First-principles data

## IrCoNi₂Si₄ (#6), -3% (001) biaxial strain
MACE-MPA-0 (machine-learned potential) results
energy relative to the unstrained cell: 21.21 meV/atom
mean in-plane stress, positive in tension: -9.314 GPa

## Cd₂Hg₂SeSTe₂ (#25), -1.5% (010) biaxial strain
PET-MAD-S 1.6 (machine-learned potential) results
energy relative to the unstrained cell: 3.191 meV/atom
mean in-plane stress, positive in tension: -1.076 GPa

## MnNbP₂ (#164)
DFT (PBE) results
magnetic moment: 0.49 μB/atom

## ZrPtS2Se2 (P3m1)
DFT (LDA) results
formation energy: -1.07 eV/atom

## anatase TiO₂, -0.75% [001] uniaxial strain
Buckingham (force field) results
volume: 11.3 Å³/atom
observed: unstrained TiO2 (I41/amd): volume 11.37 Å³/atom (298 K, diffraction)

## TiCoNi₂Si₈ (#65)
DFT (r2SCAN) results
density of states within about 0.4 eV of the Fermi level: 0.324 states/eV per atom

## Ta₃NbC₄ (#65), +3% (001) biaxial strain
DFT (PBEsol) results
lattice constant a: 6.473 Å
lattice constant b: 9.142 Å
lattice constant c: 3.088 Å
density: 12.43 g/cm³
mean distance to the nearest neighbour: 2.234 Å
shortest distance from Nb to its first shell of neighbours: 2.247 Å

## Ti₃S₅Se, free-standing 2D crystal
DFT (PBEsol) results
calculated band gap: 0.00 eV

## CuZnO2 (P3m1)
MACE-MPA-0 (machine-learned potential) results
shear modulus (Hill average): 24.02 GPa
Young's modulus (Hill average): 67.78 GPa
elastic constant C11: 167.0 GPa
elastic constant C12: 123.6 GPa
elastic constant C13: 96.81 GPa
elastic constant C33: 172.1 GPa

## δ2-MoN, -1.5% [0001] uniaxial strain
DFT (PBEsol) results
volume: 9.8 Å³/atom
observed: unstrained MoN (P63mc): volume 10.01 Å³/atom (diffraction)

## HfWN (#8), in the TiWN lattice
DFT (LDA) results
density of states within about 0.2 eV of the Fermi level: 0.276 states/eV per atom

## B2 RuAl, -0.8% [001] uniaxial strain
DFT (PBE) results
lowest optical phonon at the zone centre (negative if imaginary): 308.5 cm⁻¹

## one-dimensional long-period superstructure PdCu3 (P4/mmm), +5.4% shear strain between [001] and [100]
DFT (PBEsol) results
mean distance to the nearest neighbour: 2.509 Å
shortest distance from Cu to its first shell of neighbours: 2.496 Å
longest distance from Cu to its first shell of neighbours: 2.667 Å

## GeSi₂N₄ (#11), -2.4% (001) biaxial strain
DFT (PBEsol) results
longest distance from Si to its first shell of neighbours: 1.738 Å
strain normal to the (001) plane: 1.857 %

## SrCaSn2O6 (Fm-3m), at 7.5 GPa
HSE06@PBE results
calculated smallest direct gap: 3.903 eV

## H₁₂CuSnN₂O₆ (#2), +1.5% (100) biaxial strain
PBEsol+D3 results
hole mass (harmonic mean over directions): 3.009 m_e
largest spin moment on one atom: 0.575 μB